Computed values

At the DFT-PBEsol level, a (1 1 0)-oriented surface of NaBi (P4/mmm, No. 123) (film thickness 9.6 Å) shows a surface energy of 0.32 J/m². According to DFT-PBE, BaPb2Zn3O6 (C2, No. 5) (remark: doubtful) has a mean electron effective mass of 1.67 electron masses. At the HSE06@PBE level, a (1 1 0)-oriented surface of zinc-blende AlP (F-43m, No. 216) (film thickness 11.7 Å) shows a calculated band gap of 2.01 eV. When bulk AlP (zincblende, F-43m) is measured, the band gap is 2.43 eV (300 K, indirect). At the DFT (LDA) level, Al2Ga4P2As3Sb (Cm, No. 8) shows a mean electron effective mass of 0.09 electron masses. According to PBE+D3(BJ), monoclinic InSe has a volume of 25.7 Å³ per atom. At the r2SCAN+rVV10 level, a (0 0 1)-oriented surface of bcc K (film thickness 7.8 Å) (remark: doubtful: the k-mesh, or the interpolation on it, may be too coarse) shows a density of states within about 0.2 eV of the Fermi level of 0.918 states/eV per atom. At the HSE06@PBE level, open-framework Si (Si24) (Cmcm, No. 63) shows a calculated widest gap near the Fermi level of 1.003 eV and a calculated gap between filled and empty levels of 1.003 eV. When Si (Cmcm) is measured, the band gap is 1.3 eV (open-framework Si24, quasidirect). At the LAK level, a neutral Mg vacancy in MgAl3 (Cmmm) (32-atom cell, Al-rich) (remark: doubtful: it includes the strain energy of another functional's geometry) shows a formation energy of 1.06 eV. According to B3LYP, SnGeBi2Sb2Te8 (P2, No. 3) has a calculated band gap of 0.86 eV. According to DFT-r2SCAN, substitutional Pt on the Fe site in FeCoNi (P3m1, No. 156) (on 1 of 9 sublattice sites) has a density of states within about 0.4 eV of the Fermi level of 0.927 states/eV per atom, a spin polarisation near the Fermi level of -70.95 %, a net spin moment of the cell of 46.13 μB and a largest spin moment on one atom of 2.914 μB. According to DFT-PBE, ilmenite-type LiNbO3 (R-3, No. 148) has a volume of 11.5 Å³ per atom. Experimentally, it has a volume of 11.26 Å³/atom (diffraction). According to AM05, substitutional Se on the P site (site 3 of 3) in a sheet of SiP (on 1 of 18 sublattice sites) (remark: doubtful) has a work function of 3.88 eV.